c-Na$_3$SbS$_4$ / r²SCAN+D3(BJ) / volume: 22.2 Å³ per atom [lab value: Na3SbS4 (P-421c): volume = 23.39 Å³/atom (diffraction)]
fluorite-type CoSi$_2$ (No. 225) / r2SCAN / volume: 12.5 Å³ per atom [lab value: volume = 12.87 Å³/atom (diffraction)]
ordered InSb$_{0.5}$As$_{0.5}$ (No. 160) / PBE / volume: 33.0 Å³ per atom
AsBrSn2 (#31), biaxial ε∥ = -2%, (010) plane / rev-vdW-DF2 / volume: 28.5 Å³ per atom
PbZnS2 (R3m) / PBE / volume: 27.0 Å³ per atom
ordered K0.5Rb1.5NiO2 (Amm2, orthorhombic), biaxial ε∥ = -2.4%, (001) plane / SevenNet-l3i5 (machine-learned potential) / volume: 22.1 Å³ per atom
Ag$_2$CuSn (No. 25), under an applied pressure of 10 GPa / PBE / volume: 16.4 Å³ per atom
GeHf$_2$N$_4$ (No. 11) / PBEsol / volume: 14.5 Å³ per atom
WRu3 (P63/mmc) / PBEsol / volume: 13.9 Å³ per atom
hexagonal Laves phase ScFe$_2$ / PET-OMat-S (machine-learned potential) / volume: 14.1 Å³ per atom [lab value: ScFe2 (Fd-3m): volume = 14.53 Å³/atom (diffraction)]
AuInSe$_2$ (No. 156) / PBEsol / volume: 27.7 Å³ per atom
ordered Sn$_{0.5}$Si$_{0.5}$O$_2$ (No. 4), uniaxial [100] strain of +1.2% / MACE-MPA-0 (machine-learned potential) / volume: 15.9 Å³ per atom
CaMg9Co2 (P6/mmm), -0.8% uniaxial strain along [1-100] / PBEsol / volume: 22.0 Å³ per atom
TiWSi$_4$ (No. 38), biaxial ε$_∥$ = -1.2%, (001) plane / PBEsol / volume: 13.7 Å³ per atom
ordered Zr$_{0.5}$Ti$_{0.5}$Si$_2$ (No. 38), biaxial ε$_∥$ = +1%, (001) plane / PET-MAD-S 1.6 (machine-learned potential) / volume: 15.6 Å³ per atom
Sb2Te3 (R-3m) / PET-OMat-S+D3(BJ) (machine-learned potential) / volume: 32.0 Å³ per atom [lab value: volume = 31.97 Å³/atom (302 K, diffraction)]
Zn3As2 (Pn-3m), at 6 GPa / LAK / volume: 19.5 Å³ per atom [lab value: Zn3As2 (Pn-3m) at ambient pressure: volume = 19.61 Å³/atom (diffraction)]
PtNi3Si4 (Pm), +1.2% biaxial strain in the (010) plane / PBE / volume: 13.2 Å³ per atom
NaV2TiF11 (C2/m) / PBE+U / volume: 13.4 Å³ per atom
MgGeSb$_2$ (No. 33), biaxial ε$_∥$ = +0.5%, (001) plane / PBEsol / volume: 31.4 Å³ per atom
ordered Ir$_2$Si$_{0.5}$Ge$_{0.5}$ (No. 187) / PBEsol / volume: 13.9 Å³ per atom
HfNbNO3 (P21), -1% biaxial strain in the (001) plane / SevenNet-l3i5 (machine-learned potential) / volume: 11.4 Å³ per atom
ZrAgZnC2 (I-4m2), -0.8% biaxial strain in the (001) plane / PBEsol / volume: 18.4 Å³ per atom
Y$_2$NAs (No. 156) / PBEsol / volume: 24.0 Å³ per atom
Cl2MoP2Ta (#187), at p = 1 GPa / vdW-DF / volume: 19.2 Å³ per atom
K$_2$AgCrF$_6$ (No. 225) / PBE+U / volume: 16.4 Å³ per atom
ordered Ge$_{0.25}$Si$_{0.75}$O$_2$ (No. 47), uniaxial [001] strain of -0.5% / PBE / volume: 8.5 Å³ per atom
Hg$_4$S$_2$SeTe (No. 156), biaxial ε$_∥$ = -3%, (11$\bar{2}$0) plane / PET-OMat-S (machine-learned potential) / volume: 29.6 Å³ per atom
Cd$_3$InAlO$_6$ (No. 160) / PBEsol / volume: 14.1 Å³ per atom
ordered In$_{0.5}$Ga$_{0.5}$S (No. 187), under an applied pressure of 2 GPa / PET-MAD-S 1.6+D3(BJ) (machine-learned potential) / volume: 22.6 Å³ per atom
ordered ReS1.5Se0.5 (P3m1, No. 156) / rev-vdW-DF2 / volume: 18.2 Å³ per atom
Fe$_3$CoPt$_3$Ni$_5$ (No. 25), biaxial ε$_∥$ = -0.75%, (001) plane / PBE / volume: 12.4 Å³ per atom